Simulation summary

r²SCAN gives monoclinic V6Mo (space group C2/m, No. 12) an elastic constant (C11) of 177 GPa, an elastic constant (C12) of 147 GPa, an elastic constant (C13) of 102 GPa, an elastic constant (C22) of 221 GPa, an elastic constant (C23) of 142 GPa and an elastic constant (C33) of 259 GPa. r²SCAN predicts that the 119Sn Mössbauer spectrum of monoclinic Ba3Au2Sn2 (space group C2/m, No. 12) has an isomer shift against CaSnO3 or SnO2 (Sn) of 2.06 mm/s, a quadrupole splitting (Sn) of -0.96 mm/s, a field gradient Vzz (Sn) of 10.9 ×10²¹ V/m² and a field gradient's asymmetry (Sn) of 0.58. r²SCAN gives orthorhombic Sr3Zn8 (space group Immm, No. 71) a shear modulus of 19.4 GPa, a Young's modulus of 50.9 GPa, a Poisson ratio of 0.31, a density of 5.20 g/cm³, a hydrostatic bulk modulus of 44.8 GPa and a universal anisotropy index of 0.29. r²SCAN gives KCuAm2S4 (space group Cmcm) an electrons per atom (filled shells, K 3p) of 6.0, a band centre from the Fermi level (filled shells, K 3p) of -13.88 eV, an electrons per atom (filled shells, Cu 3d) of 9.6, a band centre from the Fermi level (filled shells, Cu 3d) of -2.38 eV, an electrons per atom (filled shells, Am 6d) of 2.0 and an electrons per atom (filled shells, Am 5f) of 6.5. r²SCAN+rVV10 gives orthorhombic CsDyZnTe3 (space group Cmcm, No. 63) (remark: 4f levels left out) an energy above hull of 0.0 meV/atom, a density of 5.81 g/cm³ and a formation energy with spin-orbit coupling of -1.296 eV/atom. In experiments on it, the density is 5.803 g/cm³ (orthorhombic, 153 K, calculated from X-ray cell). r²SCAN gives Ni2RhCu3 (space group P21/m) a plasma frequency of 4.55 eV, a rms Fermi velocity of 3.39 ×10⁵ m/s, a resistivity times mean free path of 10.4 ×10⁻¹⁶ Ω m², a lowest plasma frequency of 3.93 eV, a highest plasma frequency of 5.49 eV and a resistivity times mean free path along best axis of 6.91 ×10⁻¹⁶ Ω m². r²SCAN gives Fe3Al2Si4 (space group Cmcm) a volume of 12.2 Å³ per atom. As measured, it has a volume of 12.81 Å³/atom (293 K, diffraction). r²SCAN predicts that tetragonal Zr2Pd3Cu (space group P4mm, No. 99) has a resistivity times mean free path along worst axis of 27.9 ×10⁻¹⁶ Ω m². r²SCAN+U gives monoclinic Ba2CoO4 (space group P21/c, No. 14) an electrons per atom (filled shells, Ba 5p) of 5.9, a band centre from the valence band top (filled shells, Ba 5p) of -10.79 eV, an electrons per atom (filled shells, Co 3d) of 6.7, a band centre from the valence band top (filled shells, Co 3d) of -4.90 eV, an electrons per atom (filled shells, O 2p) of 5.2 and a band centre from the valence band top (filled shells, O 2p) of -1.82 eV. r²SCAN+U gives trigonal KBaUCl6 (space group P-31c, No. 163) an electron mass (in the ab plane) of 10 m_e and an electron mass (along c) of 9.6 m_e. r²SCAN+U shifted to the HSE06 gap gives monoclinic NbVO4 (space group P21/c, No. 14) a refractive index at long wavelengths of 2.44, an electronic permittivity of 5.97, a refractive index at 589 nm of 2.63, a birefringence at long wavelengths of 0.085, a birefringence at 589 nm of 0.138 and an onset of direct absorption at 1 per μm of 2.55 eV. r²SCAN gives the 193Ir Mössbauer spectrum of monoclinic BaIr2Si9 (space group C2/c, No. 15) a mean isomer shift against Ir metal of 0.25 mm/s. r²SCAN predicts that orthorhombic Y2CoRhZn (space group Imm2, No. 44) has a volume of 19.2 Å³ per atom. r²SCAN gives orthorhombic CaGa2Se2S2 (space group Cccm, No. 66) a nearest neighbours (Ga–S) of 2.29 Å, a nearest neighbours (Ga–Se) of 2.39 Å and a nearest neighbours (Ca–Se) of 3.07 Å. r²SCAN+U+rVV10 gives trigonal TlNiCrCl6 (space group P312, No. 149) a nearest neighbours (Cr–Cl) of 2.36 Å, a nearest neighbours (Ni–Cl) of 2.40 Å and a nearest neighbours (Tl–Cl) of 3.14 Å. r²SCAN predicts that tetragonal TaV4W5 (space group P4/mmm, No. 123) has a shear modulus of 60.5 GPa, a Young's modulus of 168 GPa, a Poisson ratio of 0.39, a density of 14.5 g/cm³, a hydrostatic bulk modulus of 257 GPa and a universal anisotropy index of 0.57. HSE gives TlPF6 (space group R-3) a computed least direct gap of 7.42 eV, a computed band gap with spin-orbit coupling of 7.03 eV and a computed least direct gap with spin-orbit coupling of 7.09 eV. r²SCAN predicts that monoclinic Ti8FeCo2 (space group C2/m, No. 12) has a reflectance (450 nm) of 57 %, a reflectance (550 nm) of 57 %, a reflectance (633 nm) of 55 % and a reflectance (650 nm) of 55 %. r²SCAN+rVV10 predicts that monoclinic RbLi2IBr2 (space group P21/m, No. 11) has an energy above hull of 58 meV/atom, a cohesive energy of 3.08 eV/atom, a density of 3.43 g/cm³ and a formation energy with spin-orbit coupling of -1.662 eV/atom. r²SCAN+U predicts that monoclinic KPu2SnCl8 (space group P2/m, No. 10) has a mean Bader charge (K) of 0.86 e, a mean Bader charge (Pu) of 1.86 e, a mean Bader charge (Sn) of 1.38 e and a mean Bader charge (Cl) of -0.75 e. r²SCAN+rVV10 gives monoclinic RbTl2TaBr8 (space group P2/m, No. 10) an electron density of states mass of 3.0 m_e, an effective density of conduction states at 300 K of 1.3e+20 per cm³, a distance to the next conduction band of 0.07 eV, a hole mass of 1.1 m_e, a hole density of states mass of 2.7 m_e and an effective density of valence states at 300 K of 1.1e+20 per cm³. r²SCAN gives monoclinic La3Pd3Al8 (space group C2/m, No. 12) an elastic constant (C44) of 55.7 GPa, an elastic constant (C55) of 31.7 GPa, an elastic constant (C66) of 40.3 GPa, an elastic constant (C15) of -12.6 GPa, an elastic constant (C25) of -15.0 GPa and an elastic constant (C35) of 16.8 GPa. r²SCAN+U gives rhombohedral SrCo3(CO3)4 (space group R3, No. 146) a mean Bader charge (Sr) of 1.68 e, a mean Bader charge (Co) of 1.51 e, a mean Bader charge (C) of 2.38 e and a mean Bader charge (O) of -1.31 e. r²SCAN gives orthorhombic ScZr3In (space group Cmcm, No. 63) a shear modulus of 34.4 GPa, a Young's modulus of 90.7 GPa, a Poisson ratio of 0.32, a density of 6.27 g/cm³, a hydrostatic bulk modulus of 84.1 GPa and a universal anisotropy index of 1.3.